Compound	Symmetry	System	Method	Remark	Result	lab value
CuAlO$_2$	#160	pressurized to 4.5 GPa	PBE+D3(BJ)	doubtful	hole effective mass m$_h$* harmonically averaged over directions 2.165 mₑ	CuAlO2 (delafossite 3R, R-3m) at ambient pressure: hole mass = 0.9 m_e (single crystal, in the basal plane, 300 K, ARPES)
W$_4$S$_3$Se$_4$Te	#156	pressurized to 0.5 GPa	rev-vdW-DF2	-	average volume per atom 19.9 Å3/atom	-
WC-type NbN	-	-	DFT-r2SCAN	without LO-TO splitting	highest phonon wavenumber at q = 0 (without LO–TO splitting) 534 cm-1	-
CdPbSeTe	#156	-	MACE-MPA-0 (machine-learned potential)	-	average volume per atom 38.0 Å3/atom	-
Ti$_3$Co$_3$Ge$_2$Si	#174	(0001) in-plane biaxial strain of -1%	DFT-PBEsol	-	electronic DOS in a window of about ±0.2 eV centered on the Fermi energy 0.726 states/eV per atom; total energy per atom referenced to zero strain 2.256 meV atom⁻¹; mean in-plane stress σ$_∥$ (positive = tensile) -2.932 GPa	-
YAlTaNbO$_8$	#3	+1% [010] uniaxial strain	DFT-PBE	-	calculated E$_g$ (direct) 3.515 eV	-
ZrSn4S8Se2	P3m1	-	DFT (LDA)	-	hole effective mass m$_h$* harmonically averaged over directions 0.637 mₑ	-
SrBaZr$_2$O$_6$	#38	-	PBE0	-	calculated bandgap 5.52 eV	-
Hf$_8$O$_{13}$	#148	(10$\bar{1}$0) in-plane biaxial strain of +0.8%	DFT-PBE	doubtful	hole effective mass m$_h$* harmonically averaged over directions 0.732 mₑ	-
MgNi$_4$S$_6$	#148	-	DFT-r2SCAN	-	electronic DOS in a window of about ±0.4 eV centered on the Fermi energy 0.582 states/eV per atom	-
MoSSe	#164	-	DFT (LDA)	-	average volume per atom 18.2 Å3/atom	-
Ni$_3$Al$_4$	#8	-	MACE-MPA-0 (machine-learned potential)	-	average volume per atom 13.1 Å3/atom	-
BiSbGa$_2$Te$_6$	-	nanosheet, in-plane ε$_{xx}$ = ε$_{yy}$ = +6%	DFT (LDA)	-	effective mass of electrons 0.20 mₑ	-
TiNbCSi	#160	-	MS2	-	average volume per atom 13.5 Å3/atom	-
AgCuAu$_2$Sn$_2$	#63	(001) in-plane biaxial strain of +2.4%	DFT-PBE	-	average volume per atom 20.3 Å3/atom	-
Al5Sb4Bi	R3m	-	DFT-PBE	-	effective mass of electrons 0.05 mₑ	-
SnSSe	-	nanosheet	revPBE+D3(BJ)	-	electron affinity χ 4.99 eV	-
Zr$_4$CoIr$_3$Sb$_4$	#215	-	MACE-MPA-0 (machine-learned potential)	-	lowest q = 0 optical phonon frequency ν$_{opt}$ (minus sign if imaginary) 100.5 cm-1	-
Cs$_2$AuLuI$_6$	#123	-	DFT-r2SCAN	-	ρ$_{calc}$ 5.183 g/cm3; average distance from each atom to its closest neighbor 3.141 Å; a-axis length 5.880 Å; c-axis lattice parameter 12.97 Å; Lu-site bond length averaged over the 6 nearest neighbours 2.938 Å	-
Y3TlZnP4	P-43m	-	WC	-	calculated bandgap 0.87 eV	-
InAlAs2	F-43m	on the lattice of InAlP2	DFT-PBEsol	-	effective mass of electrons 0.24 mₑ	-
MoCr$_3$O$_8$	#65	-	DFT-PBEsol	-	electronic DOS in a window of about ±0.4 eV centered on the Fermi energy 0.361 states/eV per atom; spin polarization near the Fermi level 76.49 %; maximum local spin moment 2.516 μ_B	-
In$_2$Ga$_2$AsBi$_3$	#160	-	PBE+D3(BJ)	without LO-TO splitting	highest phonon wavenumber at q = 0 (without LO–TO splitting) 223 cm-1	-
ordered Sn$_{0.2}$Si$_{0.3}$Ge$_{0.5}$	#119	(100) in-plane biaxial strain of +1.5%	MACE-MPA-0 (machine-learned potential)	-	average volume per atom 24.8 Å3/atom	-
Ba$_2$ZrTiO$_6$	#123	+1% [001] uniaxial strain	PBEsol0	-	calculated E$_g$ (direct) 4.143 eV	-
monoclinic NaOH	#11	(010) in-plane biaxial strain of +2.25%	DFT-PBEsol	-	total energy per atom referenced to zero strain 1.649 meV atom⁻¹; mean in-plane stress σ$_∥$ (positive = tensile) 1.418 GPa	-
ordered Zr$_{0.25}$Ti$_{0.75}$O$_2$	#8	(100) in-plane biaxial strain of -2%	MACE-MPA-0+D3(BJ) (machine-learned potential)	-	average volume per atom 12.6 Å3/atom	-
PbCaRu$_2$O$_6$	#121	-	DFT-r2SCAN	-	ρ$_{calc}$ 7.575 g/cm3; average distance from each atom to its closest neighbor 2.090 Å; a-axis length 5.470 Å; c-axis lattice parameter 7.993 Å; Pb-site bond length averaged over the 8 nearest neighbours 2.645 Å	-
Al$_3$Se$_2$S	#8	-	PBE+D3(BJ)	-	average volume per atom 23.6 Å3/atom	-
Cd2STe	C2/m	-	DFT-PBEsol	-	average volume per atom 23.5 Å3/atom	-
ThCr2Si2-type BaPd$_2$As$_2$	-	-	vdW-DF	-	average volume per atom 23.4 Å3/atom	-
rock salt CaTe	#225	-	DFT (LDA)	-	calculated bandgap 1.19 eV	optical gap = 4.1 eV